Simulation summary

formula	symmetry	case	functional	remark	highest optical phonon frequency at Γ [cm⁻¹]	observed
CoRu₃	C2/m	-	MACE-MPA-0 (machine-learned potential)	without LO-TO splitting	180	-
half-Heusler BiLuNi	F-43m	-	PBEsol	without LO-TO splitting	181	-
BeO	P4₂/mnm	+1% uniaxial deformation along [110]	PET-MAD-S 1.6 (machine-learned potential)	without LO-TO splitting	990	unstrained BeO (bromellite, P63mc): highest zone-centre phonon 1097 cm⁻¹ (Raman)
ThTlInF6	P-6	+3% biaxial strain in the (0001) plane	PBEsol	without LO-TO splitting	425	-
ordered Cs₀.₂₅K₀.₂₅Rb₀.₅MgP	I4mm	-1% (100) biaxial strain	r²SCAN	without LO-TO splitting	344	-
AuBi₂Ga	R3m	at p = 6 GPa	PBEsol	without LO-TO splitting	208	-
Cu₃InO₆Y₂	C2/m	at p = 4 GPa	r²SCAN	without LO-TO splitting	697	-
CdKO₂Rb	I4mm	-	PET-MAD-S 1.6 (machine-learned potential)	without LO-TO splitting	622	-
2H-WSe2	P63/mmc	+1.5% biaxial strain in the (0001) plane	PET-OMat-S+D3(BJ) (machine-learned potential)	without LO-TO splitting	302	unstrained WSe2 (P63/mmc): highest zone-centre phonon 310 cm⁻¹ (resonant Raman scattering)
ordered Hf₀.₅Ti₀.₅N	Pmma	-	PET-OMAD-S (machine-learned potential)	without LO-TO splitting	717	-
Sn2CSi5	P-42m	-	r²SCAN	without LO-TO splitting	540	-
ordered Ag₂ZnSiSe₁.₅S₂.₅	P1	+3% uniaxial deformation along [100]	r²SCAN	without LO-TO splitting	501	-
O₂SnZn	P6₃mc	-	rVV10	without LO-TO splitting	473	-
Ba3PtO4	I4/mmm	+0.5% biaxial strain in the (001) plane	PET-OMat-S+D3(BJ) (machine-learned potential)	without LO-TO splitting	597	-
Mg2RuGa3	R-3m	-	PBEsol	without LO-TO splitting	316	-
NbO₄Sr₂	I4/mmm	at p = 20 GPa	HSE06	without LO-TO splitting	775	-
orthorhombic Cu₂GeSe₃	Imm2	-	PET-MAD-S 1.6 (machine-learned potential)	without LO-TO splitting	263	-
rock-salt BaO	-	-	r²SCAN	without LO-TO splitting	104	highest zone-centre phonon 146 cm⁻¹ (infrared TO mode)
ordered In₀.₂₅Ga₀.₅Al₀.₂₅Sb₀.₅As₀.₅	Cm	-	r²SCAN	without LO-TO splitting	336	-
AsCaSn₂	P4/mmm	at the lattice parameters of CaSn₂Sb	MACE-MPA-0 (machine-learned potential)	without LO-TO splitting	126	-
3R-AgInO₂	-	+2.4% uniaxial deformation along [1-100]	r²SCAN	without LO-TO splitting	607	unstrained AgInO2 (3-layer polytype, R-3m): highest zone-centre phonon 614 cm⁻¹ (powder, Raman)
GaAlIn2SbAs3	Pmm2	-	optB88-vdW	without LO-TO splitting	319	-
ordered CuIn₀.₅Al₀.₅SSe	P1	-	PBEsol	without LO-TO splitting	413	-
AlGaNP	P3m1	+3% uniaxial deformation along [0001]	PBEsol	without LO-TO splitting	620	-
ordered HgCuAs₀.₇₅P₀.₂₅	I4mm	-	r²SCAN	without LO-TO splitting	292	-
TiWPtAl3	Amm2	-	HSE06	without LO-TO splitting	378	-
AuGaSSe	I212121	on the lattice of AgGaSSe	SevenNet-0 (machine-learned potential)	without LO-TO splitting	260	-
BaC₂Fe₂	I4/mmm	-3% (001) biaxial strain	PBEsol	without LO-TO splitting	644	-
AgCuS₄Tl₂	I-42m	biaxially strained by +3.6% in the (001) plane, cell otherwise fixed	PBEsol	without LO-TO splitting	260	-
Zr2InN	P63/mmc	+1.5% biaxial strain in the (0001) plane, other dimensions held	r²SCAN	without LO-TO splitting	481	-
ZrSn2N4	R3m	-	PBEsol	without LO-TO splitting	767	-
ordered Si₀.₃Ge₀.₇	R3m	biaxially strained by +2% in the (0001) plane, cell otherwise fixed	Tersoff (force field)	without LO-TO splitting	463	-